Simulation summary

IrCuAl2 (P4/mmm), (110) surface, 12.6 Å film; GGA-PBEsol; computed electronic band gap: 0.0 eV
Zn5Se2Te3 (R3m), (11-20) surface, 6.4 Å film; WC (remark: doubtful: it includes the strain energy of another functional's geometry); surface energy σ: 0.4 J/m^2
PbMg (#51), (001) facet, d<sub>slab</sub> = 5.3 Å; GGA-PBE; vacuum work function: 4.1 eV
TaSiC<sub>2</sub> (#186); GGA-PBE; V/N: 12 Å^3/atom
YCu, (110) film, about 7 Å thick, with Zr for the outermost Y; GGA-PBEsol; mean density of states in a window of roughly ±0.2 eV centred on E<sub>F</sub>: 1.465 states/eV per atom; largest local spin magnetic moment μ<sub>spin</sub>: 0.000 Bohr magnetons
body-centered cubic Ta, substitutional vanadium, site fraction 1/32; GGA-PBE; a: 3.309 Å; mean dopant-site bond length (CN = 8): 2.817 Å; change in cell volume per atom: -0.748 %
SnPb<sub>4</sub>S<sub>5</sub> (#166), (11-20) facet, d<sub>slab</sub> = 4.2 Å; GGA-PBE; computed electronic band gap: 1.6 eV [experiment: bulk Pb0.8Sn0.2S (alloy, Pnma): band gap 1.22 eV (295 K, diffuse reflectance)]
PtLaGe (#109), (110) facet, d<sub>slab</sub> = 7.6 Å; r²SCAN; vacuum work function: 3.6 eV
BN (#187), free-standing 2D crystal, 2L; rev-vdW-DF2; conduction-band effective mass: 0.95 mₑ
NiAl (#12); GGA-PBE; heat of formation: -0.6 eV atom⁻¹ [experiment: NiAl (Pm-3m): formation enthalpy -118 kJ/mol]
HfGeO4 (Cmmm), Bi substituting for Ge, 1 in 4; GGA-PBEsol (remark: doubtful); total spin magnetic moment of the cell: 0.248 Bohr magnetons; largest local spin magnetic moment μ<sub>spin</sub>: 0.048 Bohr magnetons
BiSbSeTe2 (R3m), sheet, 2 layers; HSE06@PBE; computed minimum direct energy gap: 0.785 eV
tetragonal SiS2 (I-42d), (110) surface, 10.0 Å film; GGA-PBEsol (remark: doubtful: it includes the strain energy of another functional's geometry); surface energy σ: 0.8 J/m^2
FeCo2 (P-6m2), (11-20) surface, 4.9 Å film; r²SCAN; mean density of states in a window of roughly ±0.2 eV centred on E<sub>F</sub>: 0.875 states/eV per atom; spin polarization near E<sub>F</sub>: -59.72 %; largest local spin magnetic moment μ<sub>spin</sub>: 3.088 Bohr magnetons
MoTaN<sub>2</sub> (#164), (10-10) facet, d<sub>slab</sub> = 9.9 Å; GGA-PBEsol; mean density of states in a window of roughly ±0.2 eV centred on E<sub>F</sub>: 0.391 states/eV per atom
B20 MnSi; SevenNet-0 (machine-learned potential); V/N: 12 Å^3/atom [experiment: volume 11.82 Å³/atom (diffraction)]